Task: estimate the HSE06+D3 result for triclinic Sn2SiGeS4Se4 (#1).
Answer: volume 22.9 Å³/atom

Task: estimate the r2SCAN+rVV10 result for a neutral scandium-site vacancy in cubic ScTiIrNi (#216) (32 atoms/cell).
Answer: electronic DOS in a window of about ±0.4 eV centered on the Fermi energy 0.767 states/eV per atom

Task: estimate the DFT (r2SCAN) result for tetragonal AgCuAl2Te4(100) surface (#121) (6.1 Å slab).
Answer: E_surf 0.74 J m-2

Task: estimate the r2SCAN+D3(BJ) result for Ga substituting for Hg in Cd3HgS3Se (Cm) (1 in 4) (remark: doubtful: it includes the strain energy of another functional's geometry).
Answer: substitutional energy -0.33 eV

Task: estimate the r2SCAN-L result for L12 Pt3Ag (#221).
Answer: electronic DOS in a window of about ±0.4 eV centered on the Fermi energy 0.857 states/eV per atom

Q: What does HISS give for orthorhombic Co4BC (#43)?
A: The calculated energy band gap is 0.00 eV.

Task: estimate the hybrid DFT (HSE06) result for β-LiAlH4(001) surface (13.0 Å slab).
Answer: calculated E_g (direct) 5.337 eV

Task: estimate the r2SCAN+SOC result for the (001) surface of CrB-type SrGe (Cmcm) (18.6 Å film).
Answer: calculated energy band gap 0.00 eV

Task: estimate the PBE0 result for a neutral Ti-on-Ru antisite (site 2 of 3) in Ti2Ru3Sb2 (R3m) (28-atom cell) (remark: doubtful: the moment doesn't fit the electron count, so bands are partly filled on this k-mesh).
Answer: calculated maximum bandgap in the neighbourhood of the Fermi energy 0.240 eV, calculated E_gap (HOMO-LUMO) 0.000 eV, net spin magnetisation per cell 3.5 μ_B and largest on-site spin moment 1.232 μ_B

Q: What does PET-OMat-S (machine-learned potential) give for tetragonal MnFe3 (#139)?
A: The G_H is 60.44 GPa, the E_Hill is 133.2 GPa, the C11 is 81.69 GPa, the C12 is 57.78 GPa, the C13 is 35.83 GPa and the C33 is 82.16 GPa.

Experimentally, bulk AgAlS2 (I-42d) has a band gap of 3.19 eV (single crystal, 300 K, thermoreflectance).
Task: estimate the HISS result for orthorhombic AgAlS2(010) surface (#33) (7.9 Å slab).
Answer: calculated energy band gap 3.79 eV

In the lab, bulk AgAlSe2 (I-42d) shows a band gap of 2.5 eV.
Q: What does hybrid DFT (HSE06) give for trigonal AgAlSe2(11-20) surface (#156) (7.4 Å slab) (remark: doubtful: the cells may differ in a second way, such as a distortion that only some of them made, so their differences needn't come from the stated change)?
A: The calculated energy band gap is 3.09 eV.